According to HSE03, ZrNb3C3 (R3m) has an average volume per atom of 12.8 Å3/atom. At the HSE06 hybrid DFT level, RhCu₄ (No. 87) shows an average volume per atom of 12.4 Å3/atom. According to HSE06 hybrid DFT, ordered RuRh₂In₂.₅Ga₀.₅ (No. 107) has an average volume per atom of 15.8 Å3/atom. According to GGA-PBEsol, YCuMnGe₂ (No. 119) ([110] axis strained uniaxially by -0.75%) has an average volume per atom of 16.6 Å3/atom. According to GGA-PBEsol, BeZn2CdTe4 (P-42m) has an average volume per atom of 27.8 Å3/atom. According to HSE06 hybrid DFT, cesium hexafluoroaurate (CsAuF₆) (No. 166) (biaxial ε∥ = -0.5%, (0001) plane) has an average volume per atom of 19.6 Å3/atom. According to OFR2, LaPdGe₂Si (No. 107) has an average volume per atom of 19.2 Å3/atom. As measured, HfPdGa (P-62c) has a volume of 16.99 Å³/atom (293 K, diffraction). At the WC level, HfPdGa (No. 187) shows an average volume per atom of 16.7 Å3/atom.